HSE06@PBE predicts that m-zirconium oxide has a calculated band gap of 5.58 eV. When it is measured, the band gap is 5.5 eV.